Computed values

[r²SCAN+D4] MoTe2 (molybdenum(IV) telluride) (space group Pmn21), no spin: calculated energy band gap = 0.00 eV; vs experiment: MoTe2 (2H, P63/mmc): band gap 0.88 eV (300 K, infrared measurement at ambient conditions)
[HSEsol] Mg4Cd11SnTe16 (space group I-42m): calculated energy band gap = 1.20 eV
[r2SCAN] Ba4YAu7F32 (space group P1), no spin: calculated energy band gap = 2.75 eV
[HSE06] Zn6GeSi2Se12 (space group I-42m): calculated energy band gap = 2.83 eV
[r²SCANh] ordered AgIn0.75Ga0.25Se2O8 (space group C2/m): calculated energy band gap = 2.59 eV
[PBEsol] MnBe2Si (space group R3m): calculated energy band gap = 0.00 eV
[HSE06] Hg3Bi4Sb2 (space group P-1): calculated energy band gap = 0.00 eV
[r²SCAN+U] Ga7VMo8O32 (space group Fmm2): calculated energy band gap = 0.72 eV